At the rigid-ion Morse (force field) level, Ni₃CoO₄ (space group Cmmm) (ε_[001] = +3%, uniaxial) shows a volume per atom of 9 A^3/atom.

At the MACE-MPA-0 (machine-learned potential) level, PbYPS (space group P4/mmm) ((001) plane strained biaxially by -4.5%) shows a volume per atom of 23 A^3/atom.

At the rVV10 level, CdNiCl4 (space group C2/m) (-1.2% uniaxial strain along [010]) (remark: without LO-TO splitting) shows a highest-frequency Γ mode without LO–TO splitting of 243 cm⁻¹.

In the lab, unstrained InP (F-43m) shows a band gap of 1.35 eV (300 K). At the PBE0 level, cubic indium(III) phosphide (space group F4̄3m) (ε_[110] = -1.5%, uniaxial) shows a calculated bandgap of 2.0 eV.

At the PET-MAD-S 1.6+D3(BJ) (machine-learned potential) level, zirconium(IV) chloride (ZrCl₄) (space group P2/c) (ε_[100] = -1.2%, uniaxial) shows a strain-induced change in total energy of 0.229 meV/atom and a uniaxial stress (tension positive) of -0.225 GPa.

According to r2SCAN meta-GGA, Zn₅Er (space group P6/mmm) has a magnetic moment per atom of 0.5 μ_B/atom.

At the AM05+SOC level, rock-salt lutetium monosulfide (space group Fm3̄m) ((110) plane strained biaxially by -2%) (remark: doubtful: the k-mesh, or the interpolation on it, may be too coarse) shows a near-Fermi-level density of states (DOS, window half-width ≈ 0.2 eV) of 0.382 states/eV per atom and a mean Fermi velocity ⟨vF⟩ of 9.688 10⁵ m/s.

At the HSE06@PBE level, YLaBr₃Cl₃ (space group P6̄) shows a calculated bandgap of 5.7 eV.

According to rigid-ion Morse (force field), Ti₃SrBa₂O₉ (space group P4mm) ((001) plane strained biaxially by +2.4%) (remark: doubtful) has a strain-induced change in total energy of 9.368 meV/atom and an average in-plane normal stress (+ tensile, − compressive) of 4.803 GPa.

At the DFT (PBEsol) level, AlInS₃ (space group P6₃/mmc) (ε_[112̄0] = -0.5%, uniaxial) shows a lowest optical phonon frequency at Γ (imaginary shown as negative) of -33.74 cm⁻¹.

According to DFT (PBEsol), a two-dimensional (2D) nanosheet of Pt₃HfSe₈ (under an in-plane biaxial strain of +0.8%) has an IP of 5.3 eV.

Experimentally, MgS (Fm-3m) has a static permittivity of 11 (rock salt). According to DFT (PBEsol), rock-salt MgS (space group Fm-3m) has a static εr of 15.

At the DFT (PBEsol) level, TiMg₂SiO₆ (space group R3) (ε_[112̄0] = -1.2%, uniaxial) shows a volume per atom of 9 A^3/atom.

As measured, unstrained InTe (Fm-3m) has a volume of 29.22 Å³/atom (diffraction). According to PBE+D3(BJ), indium monotelluride (InTe) (space group P6₃/mmc) ((0001) plane strained biaxially by -3.6%) has a volume per atom of 33 A^3/atom.

At the DFT (PBEsol) level, Sn₅SeTe₄ (space group R3̄m) shows a cell parameter a of 4.401 Å, a cell length c of 53.77 Å, a mass density of 6.533 g/cm^3, a nearest-neighbor distance averaged over all atoms of 3.096 Å, a minimum first-shell distance around Sn of 3.000 Å and a longest Sn bond length in the first coordination shell of 3.141 Å.

At the PBE+D3(BJ) level, 2H-WSSe (space group P63mc) (+1.5% shear strain between [1-100] and [11-20]) shows a lowest optical phonon frequency at Γ (imaginary shown as negative) of 28.28 cm⁻¹, an average high-frequency dielectric constant of 12.45 and a directionally averaged long-wavelength refractive index of 3.529.

As measured, SiO2 (P212121) has a = 7.09, b = 7.22, c = 7.3 Å (diffraction, on the paper's own axes). As measured, unstrained SiO2 (β-tridymite, P212121) has a density of 2.239 g/cm³ (428 K). At the DFT (PBE) level, SiO2 (space group P212121) (+0.75% biaxial strain in the (100) plane) shows a cell parameter a of 7.109 Å, a unit-cell parameter b of 7.241 Å, a cell length c of 7.242 Å, a mass density of 2.141 g/cm^3, a nearest-neighbor distance averaged over all atoms of 1.625 Å and a minimum first-shell distance around O of 1.625 Å.

According to MACE-MPA-0 (machine-learned potential), Sn₂SSe (space group R3̄m) has a compression modulus of 51 GPa.

As measured, KScMo2O8 (P-3m1) at ambient pressure has a = 5.774, c = 7.219 Å (X-ray diffraction) and a density of 3.21 g/cm³ (X-ray density). At the DFT (PBEsol) level, potassium scandium molybdate (KScMo₂O₈) (space group P3̄m1) (under an applied pressure of 1.5 GPa) shows a cell parameter a of 5.751 Å, a cell length c of 6.970 Å, a mass density of 3.361 g/cm^3, a nearest-neighbor distance averaged over all atoms of 1.867 Å and an average nearest-neighbor distance at the 6-coordinate Sc site of 2.070 Å.

At the DFT (PBE) level, CuHgAs (space group P4/nmm) (under an applied pressure of 1.5 GPa) shows a cell parameter a of 3.924 Å, a cell length c of 7.264 Å, a mass density of 10.07 g/cm^3 and a nearest-neighbor distance averaged over all atoms of 2.496 Å.

According to PBE+U, Tl₇EuRb₂ (space group Cmcm) has a maximum local spin moment of 6.770 Bohr magnetons.

In the lab, unstrained GaAs (F-43m) shows a volume of 22.59 Å³/atom (diffraction). According to MS2, wurtzite gallium(III) arsenide (space group P6₃mc) (ε_[0001] = +1.2%, uniaxial) has a volume per atom of 23 A^3/atom.

According to DFT (PBEsol), ZrHfSi₂ (space group P2₁/c) (ε_[001] = -1.5%, uniaxial) has a longest Hf bond length in the first coordination shell of 2.886 Å and a strain averaged over the two transverse directions of 0.425 %.

At the DFT (PBEsol) level, MoMnN₂ (space group P6̄m2) (remark: not the ground state) shows a magnetic moment per atom of 0.7 μ_B/atom.

At the DFT (PBE) level, Rb₂Cs₃Cl₅ (space group P4/mmm) shows a calculated bandgap of 4.9 eV.

According to MACE-MPA-0+D3(BJ) (machine-learned potential), MgIn2Se4 (space group I-42d) has a volume per atom of 26 A^3/atom.

At the SevenNet-0 (machine-learned potential) level, CrInCN (space group P4/mmm) shows a volume per atom of 12 A^3/atom.

At the DFT-LDA level, AlScN₂ (space group R3̄m) ((0001) plane strained biaxially by -1%) shows an ε⊥ (normal to the (0001) plane) of 0.372 %.

When CuCl2 (C2/m) is measured, the density is 3.386 g/cm³ (anhydrous). At the PBE+D3(BJ) level, cupric chloride (CuCl₂) (space group P4/mmm) shows a cell parameter a of 4.494 Å, a cell length c of 3.710 Å, a mass density of 2.980 g/cm^3, a nearest-neighbor distance averaged over all atoms of 2.247 Å and a shortest interatomic distance involving Cu of 2.247 Å.

At the DFT (PBE) level, CsCl-type RuHf shows a near-Fermi-level density of states (DOS, window half-width ≈ 0.2 eV) of 0.215 states/eV per atom and a mean Fermi velocity ⟨vF⟩ of 6.270 10⁵ m/s.

According to r2SCAN meta-GGA, La2NiSiTe6 (space group P4/mmm) has a near-Fermi-level density of states (DOS, window half-width ≈ 0.2 eV) of 0.516 states/eV per atom.

At the DFT (PBEsol) level, Sn₂Cu₃Ni₃ (space group Pmm2) (ε_[001] = -0.5%, uniaxial) shows a longest Ni bond length in the first coordination shell of 2.758 Å and a strain averaged over the two transverse directions of 0.186 %.